Calculated properties

Nb₂MoO₈ [Cmm2] | PBEsol | heat of formation -2.48 eV atom⁻¹
Pb₄SSe₂Te [Imma], Imma order with 46% unlike pairs | GFN1-xTB (tight binding) | total energy with respect to the P2/m-ordered phase 0.000 meV atom⁻¹
CaCoNi₃O₈ [R3̄m] | r²SCAN | cell volume per atom 11.4 Å³ per atom
XA-type Fe₂CoSi, +1% biaxial strain in the (001) plane | LDA | net magnetization 1.18 Bohr magnetons per atom; vs experiment: unstrained Fe2CoSi (inverse Heusler Xa (Hg2CuTi type), F-43m): saturation moment per atom 1.248 μB